Simulation summary

LaMg3 intermetallic in Fm-3m | DFT (r2SCAN) | magnetic moment per atom 0.0 μ_B/atom
Th2TcN3 (thorium technetium nitride) in Immm | DFT (r2SCAN) (remark: the magnetic order is undecided) | magnetic moment per atom 0.0 μ_B/atom
Si2CN2H2 in Aea2 | r²SCAN+D4 | magnetic moment per atom 0.0 μ_B/atom
Ba2MgReO6 (barium magnesium rhenium oxide) in Fm-3m | DFT (r2SCAN) | magnetic moment per atom 0.1 μ_B/atom [experiment: saturation moment per atom 0.0307 μB (2 K, magnetometry at 7 T along the easy [110] axis)]
LiSnBr3 in R3c | DFT (r2SCAN) | magnetic moment per atom 0.0 μ_B/atom
Rb2Sr(CO3)2 in R-3m | DFT (r2SCAN) | magnetic moment per atom 0.0 μ_B/atom
Pt5Al2B (platinum aluminum boride) in Cmmm | DFT (PBE) | magnetic moment per atom 0.0 μ_B/atom
half-Heusler MgCuSb | DFT (PBEsol) | magnetic moment per atom 0.0 μ_B/atom